crystal & symmetry & system & functional & V/N [Å^3/atom] & expt. \\
\hline
Ge₂SbGaTe₅ & No. 156 & - & rev-vdW-DF2 & 28.4 & - \\
MnBi₂Te₄ & No. 166 & - & optB88-vdW & 32.9 & volume = 31.69 Å³/atom (diffraction) \\
FeCoPtNi & No. 47 & -0.8% uniaxial strain parallel to [001] & PET-OMat-S (machine-learned potential) & 12.4 & - \\
GeSi₄C₄Sn & No. 156 & - & PBE & 13.4 & - \\